Sr<sub>7</sub>Ca<sub>3</sub> (C2/m, No. 12), Sc replacing Sr (ScSr) (site 3 of 4), 7.14% Sc doping by hybrid DFT (HSE06) → density of states N(E) averaged over approximately E<sub>F</sub> ± 0.4 eV 1.020 states/eV per atom
FrNa<sub>2</sub>SbS<sub>4</sub> (I-42m, No. 121), (100) surface, t<sub>film</sub> = 3.7 Å by PET-MAD-S 1.6 (machine-learned potential) → surface energy σ 0.3 J/m2
YCo<sub>2</sub>BGe, (100)-cut slab, ~7 Å thick, indexed on the ordered crystal's axes, outermost Co replaced by Pt by DFT (PBEsol) → mean nearest-neighbor separation 2.216 Å, distance between the outermost atomic planes 5.888 Å, distance from a substituted site to the nearest host atom in the film 2.110 Å
Ni<sub>6</sub>Ge<sub>2</sub>Si (P-62m, No. 189), (10-10) surface, t<sub>film</sub> = 16.7 Å by DFT (PBEsol) → surface energy σ 2.0 J/m2
TiNb2TaCo4Si4 (Pmm2) by DFT (PBEsol) → ΔH<sub>f</sub> -0.4 eV atom⁻¹
Ga<sub>6</sub>As<sub>5</sub>Sb (P3m1, No. 156), Ge replacing Sb (GeSb), sublattice concentration 1/4 by DFT (PBEsol) (remark: doubtful: the moment doesn't fit the electron count, so bands are partly filled on this k-mesh) → computed energy separation between the highest filled and lowest empty states 0.000 eV
Ca<sub>6</sub>S<sub>2</sub>OCl<sub>6</sub> (P-31m, No. 162) by GAM (remark: doubtful: it includes the strain energy of another functional's geometry) → ΔH<sub>f</sub> -2.1 eV atom⁻¹
ReCr<sub>2</sub>O<sub>6</sub> (P4<sub>2</sub>/mnm, No. 136), (101) surface, t<sub>film</sub> = 8.0 Å by hybrid DFT (HSE06) → magnetic moment 0.8 μ_B/atom
Al<sub>3</sub>B<sub>2</sub>As<sub>5</sub> (R3m, No. 160), (11-20) surface, t<sub>film</sub> = 7.5 Å by rev-vdW-DF2 → ionisation energy 5.1 eV
Ba<sub>2</sub>Au<sub>3</sub>Ga<sub>4</sub>Ge (P-4m2, No. 115), neutral Ge-on-Au antisite defect (GeAu) (4-fold site), relative to the pure elements, supercell of 30 atoms by r2SCAN+SOC (remark: doubtful: it includes the strain energy of another functional's geometry) → formation energy E<sub>f</sub> 0.3 eV
Rb2LiVS4 (Fddd), (010) surface, 16.3 Å film by CHGNet 0.3.0+D3(BJ) (machine-learned potential) → surface energy σ 0.3 J/m2
NbW2Pt2Si6 (Cm) by PET-OMAD-S (machine-learned potential) → ΔH<sub>f</sub> -0.4 eV atom⁻¹
WAl, (001)-cut slab, t ≈ 11 Å, outermost Al atoms replaced with Si by DFT-LDA → WF 4.1 eV
InSnGaTe<sub>3</sub> (Fmm2, No. 42) by DFT (r2SCAN) → density of states N(E) averaged over approximately E<sub>F</sub> ± 0.4 eV 0.404 states/eV per atom
Pd<sub>8</sub>AuSn<sub>2</sub> (C2/m, No. 12), (100) surface, t<sub>film</sub> = 13.3 Å by DFT (PBEsol) → surface energy σ 1.5 J/m2
VPt<sub>3</sub> (Pm-3m, No. 221), Ge replacing vanadium (Ge<sub>V</sub>), sublattice concentration 1/8 by DFT (r2SCAN) (remark: doubtful) → net magnetic moment of the simulation cell (spin only) 9.439 Bohr magnetons
orthorhombic cesium potassium rubidium sulfide (Cs3KRb2S6) (#44) by DFT (PBEsol) → conduction-band effective mass 0.70 m₀
KLi2AgI4 (Aem2) by hybrid DFT (HSE06) → volume per atom 39 Å^3/atom
LaSe<sub>2</sub> (P2<sub>1</sub>/c, No. 14) by hybrid DFT (HSE06) → ΔH<sub>f</sub> -2.0 eV atom⁻¹
Sr<sub>2</sub>Ni (P-1, No. 2) by PET-OMat-S (machine-learned potential) → volume per atom 36 Å^3/atom
ZrGaSe (P4/nmm), (100) surface, 5.5 Å film by HISS (remark: doubtful: it includes the strain energy of another functional's geometry) → surface energy σ 1.5 J/m2
Th<sub>3</sub>N<sub>4</sub> (R-3m, No. 166), neutral Th vacancy (VTh) (4-fold site), 28 atoms per supercell by SOGGA → computed maximum gap around the Fermi energy 1.684 eV, computed energy separation between the highest filled and lowest empty states 0.000 eV; vs expt.: undoped Th3N4 (R-3m): band gap 1.7 eV
Pb<sub>2</sub>CdSn<sub>2</sub>S<sub>5</sub> (R-3m, No. 166), (11-20) surface, t<sub>film</sub> = 4.1 Å by DFT-LDA (remark: doubtful: it includes the strain energy of another functional's geometry) → surface energy σ 0.3 J/m2
Mg3Y3LuCo2 (Pm) by OFR2 → computed band-gap energy 0.0 eV
Cs<sub>2</sub>TlTiBr<sub>6</sub> (I4/mmm, No. 139), Se replacing Br (SeBr), sublattice concentration 1/18 by DFT (PBEsol) → cell length a 7.971 Å, unit cell dimension c 11.25 Å, average nearest-neighbor distance at the doped site 2.291 Å, relative change in volume per atom -0.620 %
HfIr<sub>6</sub>Ga<sub>5</sub> (Immm, No. 71), neutral Ir-on-Ga antisite defect (IrGa) (next to 6 Ga and 8 Ir), relative to the pure elements, supercell of 24 atoms by DFT (PBEsol) → formation energy E<sub>f</sub> 1.5 eV
HfTiNi<sub>2</sub> (P2<sub>1</sub>/m, No. 11), (100) surface, t<sub>film</sub> = 9.5 Å by DFT (r2SCAN) → WF 4.0 eV
LaAgZn<sub>2</sub> (Fm-3m, No. 225), (110) surface, t<sub>film</sub> = 9.7 Å by hybrid DFT (HSE06) → density of states N(E) averaged over approximately E<sub>F</sub> ± 0.2 eV 0.648 states/eV per atom
KNa<sub>2</sub>CrO<sub>4</sub> (I-42m, No. 121), (100) surface, t<sub>film</sub> = 14.4 Å by HISS → computed band-gap energy 3.2 eV
Nb<sub>2</sub>InC MAX phase, Al replacing In (AlIn), sublattice concentration 1/8 by MACE-MPA-0 (machine-learned potential) → energy of substitution -0.2 eV
CsFeGaF<sub>6</sub> (P312, No. 149) by DFT (PBEsol) (remark: without LO-TO splitting) → maximum zone-center phonon frequency (no LO-TO splitting) 492 cm^-1
MgPb<sub>2</sub>SSe<sub>2</sub> (P3m1, No. 156), (11-20) surface, t<sub>film</sub> = 8.2 Å by SCAN+rVV10 → ionisation energy 5.2 eV